{"formula": "Sb2 Se3", "sg": "Pnma", "measured": "a = 11.781, b = 3.977, c = 11.631 Å (powder X-ray diffraction, on the paper's own axes), density = 5.8 g/cm³ (orthorhombic)", "xc": "PBE+D3(BJ)", "a [Å]": 11.68, "unit cell dimension b [Å]": 3.987, "unit cell dimension c [Å]": 11.32, "mass density [g/cm³]": 6.051, "average nearest-neighbor distance [Å]": 2.691, "mean interlayer d-spacing [Å]": 5.839}
{"formula": "Cd1 Pd5 Se1", "sg": "P4/mmm", "case": "point defect Co_Cd, 1 out of 4", "xc": "r2SCAN meta-GGA", "average DOS within approximately ±0.4 eV of the Fermi level [states/eV per atom]": 0.468, "spin polarization around the Fermi energy [%]": -21.25, "total magnetic moment per cell [Bohr magnetons]": 3.145, "largest local magnetic moment (spin contribution) [Bohr magnetons]": 2.458}
{"formula": "lonsdaleite (C)", "measured": "volume = 5.66 Å³/atom (diffraction)", "xc": "DFT (PBEsol)", "mean atomic volume [Å³/atom]": 5.6}
{"formula": "Cu1 La1 O1 Sb1", "sg": "P4/nmm", "case": "(100) surface, t_film = 6.1 Å", "xc": "r2SCAN meta-GGA", "work function [eV]": 2.36}
{"formula": "WMoGe2Si2", "sg": "C2/m", "xc": "DFT (PBEsol)", "ΔE_f [eV/atom]": -0.31}
{"formula": "Co1 Fe1 Ni2", "sg": "Pmm2", "xc": "DFT (PBE)", "net spin moment [Bohr magnetons per atom]": 1.39}
{"formula": "Nb3 Sb1", "sg": "P4_2/mmc", "case": "-2.4% biaxial strain in the (001) plane", "xc": "DFT (PBEsol)", "average DOS within approximately ±0.4 eV of the Fermi level [states/eV per atom]": 0.537}
{"formula": "AlInN2", "sg": "P4/mmm", "xc": "DFT (PBEsol)", "mean atomic volume [Å³/atom]": 10.7}
{"formula": "Al2 As1 In1 P2", "sg": "P3m1", "case": "(11-20) surface, t_film = 6.0 Å", "xc": "RPBE", "valence band maximum below the vacuum level [eV]": 5.34}
{"formula": "tetragonal BaTiO3", "sg": "P4mm", "case": "neutral Ba vacancy, 30-atom cell", "xc": "DFT (PBEsol)", "remark": "doubtful: the moment doesn't fit the electron count, so bands are partly filled on this k-mesh", "total magnetic moment per cell [Bohr magnetons]": 1.067, "largest local magnetic moment (spin contribution) [Bohr magnetons]": 0.093}
{"formula": "Mo1 O8 Te1 Zr1", "sg": "P3m1", "xc": "PBE+D3(BJ)", "mean atomic volume [Å³/atom]": 16.7}
{"formula": "In2 S1 Si1", "sg": "R3m", "case": "point defect V_S^0, periodic cell with 28 atoms", "xc": "DFT-LDA", "average outward displacement of the defect's nearest neighbors [Å]": -0.544, "largest atomic shift in the host crystal [Å]": 1.204}
{"formula": "Ga1 Se1", "case": "point defect Te_Se in a sheet, 1 out of 18", "xc": "HSE06@PBE", "remark": "doubtful", "valence band maximum below the vacuum level [eV]": 6.13}
{"formula": "Si1 Ta2", "sg": "I4/mcm", "case": "(101) surface, t_film = 9.8 Å", "xc": "DFT (PBE)", "work function [eV]": 3.98}
{"formula": "C1 O1 W2", "sg": "P3m1", "case": "(11-20) surface, t_film = 8.8 Å", "xc": "PET-OMAD-S (machine-learned potential)", "surface energy per unit area [J/m2]": 0.67}
{"formula": "C1 Fe2 Si1 Th1", "sg": "Cmcm", "xc": "DFT (PBEsol)", "ΔE_f [eV/atom]": -0.58}
{"formula": "hexagonal Ag2O", "sg": "P-3m1", "xc": "r2SCAN+rVV10", "DOS at the Fermi level [states/eV per atom]": 0.621, "average v_F [10⁵ m/s]": 3.822}
{"formula": "Ga1 N3 Sc2", "sg": "Cmc2_1", "case": "(100) surface, t_film = 10.7 Å", "xc": "r2SCAN meta-GGA", "valence band maximum below the vacuum level [eV]": 3.09}
{"formula": "Ge4 Si3 Sn1", "sg": "P3m1", "case": "point defect V_Si^0 (next to 4 Si), periodic cell with 32 atoms", "xc": "DFT (PBE)", "average outward displacement of the defect's nearest neighbors [Å]": -0.566, "largest atomic shift in the host crystal [Å]": 1.972}
{"formula": "Ge1 Se1 Sn2 Te2", "sg": "P3m1", "case": "point defect V_Sn^0 (next to 6 Te), 24-atom supercell, elemental reference states", "xc": "r2SCAN meta-GGA", "remark": "doubtful", "energy of formation [eV]": 0.66}
{"formula": "Cd1 Sr1", "sg": "Pm-3m", "case": "point defect In_Cd, x_In = 25%", "xc": "r2SCAN+rVV10", "average DOS within approximately ±0.4 eV of the Fermi level [states/eV per atom]": 0.616}
{"formula": "C2 Cr1 Sc1", "sg": "P6_3/mmc", "case": "(11-20) surface, t_film = 4.9 Å", "xc": "DFT (PBE)", "remark": "doubtful", "average DOS within approximately ±0.2 eV of the Fermi level [states/eV per atom]": 0.859}
{"formula": "C2 Ta1 Ti1", "sg": "R-3m", "case": "point defect O_i^0, periodic cell with 28 atoms", "xc": "DFT (PBEsol)", "average DOS within approximately ±0.4 eV of the Fermi level [states/eV per atom]": 0.283}
{"formula": "Cl2 Y1 Zr1", "case": "two-dimensional structure", "xc": "DFT (PBE)", "a [Å]": 3.579, "thickness t measured between outermost atomic centres [Å]": 6.099}